Simulation summary

Task: estimate the CAM-B3LYP+SOC result for a neutral vacancy on the Se sublattice (site 3 of 3) in ordered CdSe0.75Te0.25 (Pm, no. 6) (32 atoms/cell).
Answer: calculated widest DOS gap near the Fermi level EF 3.934 eV and calculated energy gap between occupied and unoccupied states 3.934 eV

Q: What does HSE06 give for ordered Cd0.875Hg0.125Se (P3m1, no. 156)?
A: The calculated widest DOS gap near the Fermi level EF is 1.119 eV and the calculated energy gap between occupied and unoccupied states is 1.119 eV.

Q: What does HSEsol give for CdCo2F6(10-10) (P-31m, no. 162) (t_film = 13.4 Å) (remark: doubtful: it includes the strain energy of another functional's geometry)?
A: The specific surface energy is 0.8 J m-2.

Task: estimate the PBEsol result for I-site Se (site 4 of 4) in cesium tetraiodoferrate(III) (P21/c, no. 14) (1/16 substitution) (remark: not the ground state).
Answer: net magnetic moment of the simulation cell (spin only) 19 μB and largest atomic spin magnetic moment 3.548 μB

Q: What does r²SCAN+SOC give for La2Ir4CuGa3 (P-4m2, no. 115)?
A: The density of states N(E) averaged over approximately EF ± 0.4 eV is 0.447 states/eV per atom.

Q: What does HSE06 give for the (110) surface of RbAg3Te2 (C2/m) (8.7 Å film)?
A: The IP is 4.2 eV.

Q: What does r²SCAN+D3(BJ) give for a neutral Pt-on-S antisite defect (site 2 of 8) in PtTiNb2S8 (P3m1, no. 156) (pure-element reservoirs, 36-atom supercell)?
A: The formation energy is 2.4 eV.

Task: estimate the AM05 result for yttrium scandate (Imma, no. 74).
Answer: calculated widest DOS gap near the Fermi level EF 3.556 eV and calculated energy gap between occupied and unoccupied states 3.556 eV
As measured, YScO3 (phase not stated) has a band gap of 5.8 eV (film, co-sputtered on Ge).

Task: estimate the PBEsol result for Mo-site Cr (next to 3 Se and 3 Te) in a sheet of TaMoSe3Te (1/6 substitution).
Answer: calculated energy gap between occupied and unoccupied states 0.000 eV

Q: What does MS-B86bl give for FeCoNi3 (P3m1, no. 156) (remark: doubtful: it includes the strain energy of another functional's geometry)?
A: The E_form is 0.0 eV atom⁻¹.

Task: estimate the HSE06 result for silica(001) (P21/c, no. 14) (t_film = 12.3 Å).
Answer: calculated lowest direct band-gap energy E_dir 7.630 eV
In experiments on bulk SiO2 (P42/mnm), the optical gap is 8.75 eV (single crystal, 290 K, optical absorption threshold).

Task: estimate the r2SCAN result for the (10-10) surface of RhNi2Te6 (P-31m) (11.6 Å film).
Answer: calculated electronic band gap 0.0 eV

Q: What does optPBE-vdW give for Si-site Pb (site 1 of 4) in Si2CGe (Pmc21, no. 26) (1/16 substitution) (remark: doubtful: it includes the strain energy of another functional's geometry)?
A: The substitution energy E_sub is 2.1 eV.

Q: What does r²SCAN+D3(BJ) give for InAl3P3Sb(11-20) (R3m, no. 160) (t_film = 6.1 Å)?
A: The IP is 5.3 eV.

Q: What does TASK give for a sheet of Al2Se5 (C2/m) (4 layers)?
A: The conduction band minimum below the vacuum level is 3.5 eV.

Q: What does PBEsol give for P-site S (site 5 of 5) in Al6P5Sb (P3m1, no. 156) (1/15 substitution)?
A: The substitution energy E_sub is 0.2 eV.

Q: What does PBEsol give for ScAl5N6 (P31m, no. 157)?
A: The bulk elastic modulus is 189 GPa.

Task: estimate the LDA result for the (001) surface of Cr2ZrS4 (C2/m) (16.2 Å film).
Answer: vacuum work function 4.6 eV

Task: estimate the optB88-vdW result for In-site Ga in indium disilicate (C2/m, no. 12) (1/8 substitution) (remark: doubtful: it includes the strain energy of another functional's geometry).
Answer: substitution energy E_sub -0.3 eV

Task: estimate the HISS+SOC result for a freestanding sheet of CaSb2F12 (P-1, no. 2) (2 layers thick).
Answer: calculated electronic band gap 8.8 eV

Task: estimate the r2SCAN result for InGa2BNP3 (P1, no. 1).
Answer: hole conductivity effective mass (directional harmonic mean) 0.350 m_0, G_Hill 66.70 GPa, Young's modulus (Voigt–Reuss–Hill average) 166.5 GPa, mixing energy relative to Ga3BNP3 and In3BNP3 in the Cm structure 36.63 meV/atom, Poisson's ratio (Voigt–Reuss–Hill average) 0.248 and polycrystalline longitudinal elastic wave velocity vl 6.536 km/s

Q: What does r²SCAN+D3(BJ) give for a neutral vacancy on the Ge sublattice in Sn2Ge3SiN8 (R3m, no. 160) (28 atoms/cell)?
A: The calculated energy gap between occupied and unoccupied states is 0.000 eV.

Task: estimate the HSE06 result for Hf4Fe(100) (I4/m, no. 87) (t_film = 3.8 Å) (remark: doubtful).
Answer: vacuum work function 3.8 eV

Task: estimate the r²SCAN+rVV10 result for Ti2Al(10-10) (P63/mmc, no. 194) (t_film = 11.7 Å).
Answer: vacuum work function 4.0 eV

Q: What does SCAN+rVV10 give for YbAuSb(10-10) (P63mc, no. 186) (t_film = 8.1 Å) (remark: doubtful: the gap is so narrow that the bands may be crossed or inverted; 4f levels left out)?
A: The calculated lowest direct band-gap energy E_dir is 0.057 eV.

Task: estimate the HISS result for YScIn2N4(010) (P21/m, no. 11) (t_film = 5.0 Å).
Answer: conduction band minimum below the vacuum level 2.7 eV

Task: estimate the r²SCAN+SOC result for Ta2PdSe6 (C2/m, no. 12).
Answer: density of states N(E) averaged over approximately EF ± 0.4 eV 0.160 states/eV per atom

Task: estimate the MS1 result for a sheet of Hf2TiSe6 (P-31m) (1 layer).
Answer: conduction band minimum below the vacuum level 5.1 eV

Task: estimate the r2SCAN result for a neutral Pd-on-Ca antisite defect (14-fold site) in Ca3Pd2 (R-3, no. 148) (30 atoms/cell).
Answer: density of states N(E) averaged over approximately EF ± 0.4 eV 0.408 states/eV per atom

Task: estimate the mBEEF result for Au-site Cu in Nb2Ru2Au (P4/mbm, no. 127) (1/6 substitution).
Answer: density of states N(E) averaged over approximately EF ± 0.4 eV 0.605 states/eV per atom

Task: estimate the SOGGA result for Ta3Nb8(001) (C2/m, no. 12) (t_film = 6.2 Å).
Answer: vacuum work function 3.8 eV

Q: What does PBEsol give for TaNiGa(110) (I4mm, no. 107) (t_film = 12.1 Å)?
A: The density of states N(E) averaged over approximately EF ± 0.2 eV is 0.621 states/eV per atom.